Simulation summary

Compound & Symmetry & Functional & Remark & Computed band gap Eg [eV] & observed \\
\hline
Na4Yb2GeP4 & Cc & r2SCAN meta-GGA & - & 0.00 & - \\
Sc3Zn4Al2 & C2/m & r2SCAN meta-GGA & - & 0.00 & - \\
YPd8Au2 & C2/m & r2SCAN meta-GGA & - & 0.00 & - \\
Na4ZnMnO6 & C2 & r2SCAN+U & - & 0.35 & - \\
Ca2LaPaN4 & P2/m & HSE06 hybrid DFT & - & 2.04 & - \\
HoVO4 & I41/a & r2SCAN meta-GGA & 4f levels left out & 3.09 & HoVO4 (I41/amd): band gap = 3.79 eV (optical absorption) \\
K3Sc2PuS6 & C2/m & HSE06 hybrid DFT & - & 2.47 & - \\
Ti2GeSi3 & Pmmn & HSE06 hybrid DFT & - & 0.00 & - \\
ZrNiIn & Pmma & r2SCAN meta-GGA & - & 0.00 & - \\
Mg2Mn3O8 & R-3m & HSE06 hybrid DFT & - & 3.59 & - \\
NiRhIO6 & P-31c & HSE06 hybrid DFT & - & 2.62 & - \\
FrNa2Be6(BO3)5 & C2 & HSE06 hybrid DFT & - & 6.10 & - \\
UO2Cl & Cmcm & HSE06 hybrid DFT & - & 3.28 & - \\
C2H4LiNaO5 & P-1 & HSE06 hybrid DFT & - & 6.53 & - \\
RbNiAsBr6 & P312 & HSE06 hybrid DFT & - & 3.32 & - \\
Fr2TlLaI6 & Fm-3m & HSE06 hybrid DFT & - & 3.64 & - \\
Y3SeBr7 & P3m1 & HSE06 hybrid DFT & - & 4.02 & - \\
Zr3Co2Ga4 & C2/m & r2SCAN meta-GGA & - & 0.00 & - \\
Rb2HgPo & Fm-3m & HSE06 hybrid DFT & - & 2.29 & - \\
BaNi2F8 & C2 & r2SCAN+U & - & 1.19 & - \\
Tl2ZnPu3O12 & C2/m & HSE06 hybrid DFT & - & 2.54 & - \\
Zr3NiPt2ZnGa2 & Amm2 & r2SCAN meta-GGA & - & 0.00 & - \\
FrLuHgS3 & Cmcm & HSE06 hybrid DFT & - & 2.91 & - \\
Ba6Y3Cu6Co3O22 & P2/m & r2SCAN+U & - & 0.00 & - \\
GaC3NH12 & R3m & HSE06 hybrid DFT & - & 6.87 & - \\
CuMnPtS4 & Imma & HSE06 hybrid DFT & - & 0.44 & - \\
NaScPo2 & R-3m & HSE06 hybrid DFT & - & 1.15 & - \\
Ir2O5 & C2/c & HSE06 hybrid DFT & - & 0.00 & - \\
Y3CoZn2 & Pnma & r2SCAN meta-GGA & - & 0.00 & - \\
W3MoTe6Se2 & P3m1 & HSE06 hybrid DFT & - & 0.60 & - \\
PdZr2Te4 & C2/m & r2SCAN+rVV10 & - & 0.00 & - \\
La2Ti2SiO9 & C2/m & HSE06 hybrid DFT & - & 4.25 & - \\